Pd3Si (Pnma, orthorhombic)
functional: DFT (PBEsol)
E_form: -0.65 eV per atom
expt.: formation enthalpy -253 kJ/mol (298 K)

Yb2CdS4 (Fd-3m, cubic)
functional: r2SCAN meta-GGA
E_form: -1.68 eV per atom

SnP2S6 (R3, rhombohedral), geometry: r2SCAN-rVV10
functional: G0W0@PBE
calculated minimum direct band gap: 2.47 eV

1T-ZrSe2 (P-3m1)
functional: HSEsol
remark: without LO-TO splitting
highest phonon wavenumber at q = 0 (without LO–TO splitting): 262 1/cm

Nb3Br8 (triniobium octabromide) (R-3m, rhombohedral)
functional: vdW-DF2
a-axis lattice constant: 7.341 angstrom
length of lattice vector c: 40.531 angstrom
expt.: a = 7.08, c = 38.975 Å (β)

honeycomb lithium iridate
functional: HSEsol
spin magnetic moment μS on the iridium atom: 0.57 Bohr magnetons
expt.: ordered moment 0.4 μB (for Ir, 5.9 K, neutron powder diffraction)

NdScO3 (neodymium scandium oxide) (Pnma, orthorhombic), r2SCAN-optimized structure
functional: HLE17
remark: 4f levels left out
calculated minimum direct band gap: 4.67 eV
expt.: NdScO3 (Pnma): optical gap 5.52 eV (extrapolated as a direct edge, at an unstated temperature, by spectroscopic ellipsometry, on a film)

Sc5Sn3 (P6_3/mcm, hexagonal)
functional: DFT (PBE)
a-axis lattice constant: 8.454 angstrom
length of lattice vector c: 6.096 angstrom
expt.: a = 8.35, c = 6.055 Å (diffraction)

zincblende gallium mononitride (F-43m, cubic)
functional: SCAN
νTO(Γ): 547 1/cm
expt.: zone-centre TO phonon 558 cm⁻¹ (zincblende, 300 K, Raman scattering)

C15 HfZn2
functional: LAK
net spin moment: 0.36 μB per atom

tetragonal barium tungsten oxide
functional: revPBE+D3
E_form: -2.61 eV per atom
expt.: formation enthalpy -1703 kJ/mol (298 K)

A15 Zr3Au (Pm-3n)
functional: PBE0
E_form: -0.34 eV per atom

CsTbCdSe3 (Cmcm, orthorhombic)
functional: B3LYP
a-axis lattice constant: 4.372 angstrom
b: 16.626 angstrom
length of lattice vector c: 11.415 angstrom
expt.: a = 4.261, b = 15.832, c = 11.11 Å (153 K, diffraction, on the paper's own axes)

Ba2EuSbO6 (Fm-3m)
functional: HSE06 hybrid DFT
remark: of the electrons alone, at long wavelengths
index of refraction: 1.97
birefringence δ: 0.00709

InF3 (indium trifluoride) (R-3c, rhombohedral)
functional: revTPSS
E_form: -2.47 eV per atom
expt.: formation enthalpy -1189 kJ/mol, or -3.081 eV/atom

hauerite (manganese disulphide)
functional: BLYP
compression modulus: 48 GPa
expt.: bulk modulus 76 GPa (hauerite, powder, isothermal, static compression)

Rh2TiSn (I4/mmm, tetragonal)
functional: revPBE+D3
a-axis lattice constant: 4.069 angstrom
length of lattice vector c: 7.279 angstrom

CdMoTeO6 (cadmium telluromolybdate) (P-42_1m, tetragonal)
functional: r2SCAN meta-GGA
V/N: 14.2 Å³ per atom
expt.: volume 14.07 Å³/atom (293 K, diffraction)

K2ZnSn2Se6 (P4/ncc)
functional: HSE06 hybrid DFT
V/N: 31.7 Å³ per atom
expt.: volume 29.55 Å³/atom (293 K, diffraction)

cubic SrF2 (Fm-3m)
functional: DFT (PBE)
elastic stiffness constant C33: 116 GPa
elastic stiffness constant C44: 28.0 GPa
elastic stiffness constant C66: 28.0 GPa
expt.: C44 31.28 GPa (fluorite, single crystal, 300 K, ultrasonic)

Y5Pb3 (P6_3/mcm, hexagonal)
functional: r2SCAN meta-GGA
net spin moment: 0.05 μB per atom

ferrous aluminate spinel
functional: optB86b-vdW
shear modulus of a randomly oriented polycrystal: 66.6 GPa
effective isotropic Young modulus Y: 179 GPa
polycrystalline Poisson's ratio ν: 0.346
elastic stiffness constant C11: 238 GPa
elastic stiffness constant C12: 171 GPa
elastic stiffness constant C13: 171 GPa
expt.: shear modulus 84.5 GPa (single crystal, MHz ultrasonics), Poisson's ratio 0.324 (spinel, 298 K, Hill average from single-crystal constants, ultrasonic pulse), C11 266 GPa (single crystal, MHz ultrasonics), C12 182.5 GPa (hercynite, spinel, single crystal, 298 K)

PrAlO3 (R-3c)
functional: BEEF-vdW
compression modulus: 184 GPa

rocksalt rubidium fluoride (Fm-3m, cubic)
functional: revPBE
calculated minimum direct band gap: 5.50 eV
expt.: band gap 10.3 eV (rock salt, mostly low-temperature values)

inverse spinel magnesium thioindate (Imma, orthorhombic), r2SCAN-optimized structure
functional: PBEsol with ACBN0's U's
calculated E_gap: 2.26 eV

TmNi2B2C (thulium nickel borocarbide) (I4/mmm, tetragonal)
functional: PBE0
E_form: -0.50 eV per atom

IrSe2 (iridium(IV) selenide) (Pnma, orthorhombic)
functional: DFT (PBEsol)
V/N: 19.4 Å³ per atom
expt.: volume 19.35 Å³/atom (diffraction)

Bi2ZnB2O7 (bismuth zinc oxyborate) (Pba2, orthorhombic)
functional: optB88-vdW
shear modulus of a randomly oriented polycrystal: 46.2 GPa
effective isotropic Young modulus Y: 120 GPa
polycrystalline Poisson's ratio ν: 0.303
elastic stiffness constant C11: 169 GPa
elastic stiffness constant C12: 68.2 GPa
elastic stiffness constant C13: 69.2 GPa

σ-Ta2Al (P42/mnm)
functional: DFT (PBE)
E_form: -0.25 eV per atom
expt.: formation enthalpy -34.2 kJ/mol (298 K, Knudsen effusion mass spectrometry)

rocksalt europium monotelluride
functional: BEEF-vdW
νTO(Γ): 97.9 1/cm
expt.: zone-centre TO phonon 111.7 cm⁻¹ (2 K, IR measurements)

chalcopyrite CuInS2 (I-42d)
functional: HSE06+D3
calculated E_gap: 1.39 eV
expt.: band gap 1.53 eV (chalcopyrite)

Al2W3O12 (aluminium tungstate) (Pbcn, orthorhombic)
functional: revTPSS
remark: without LO-TO splitting
highest phonon wavenumber at q = 0 (without LO–TO splitting): 1036 1/cm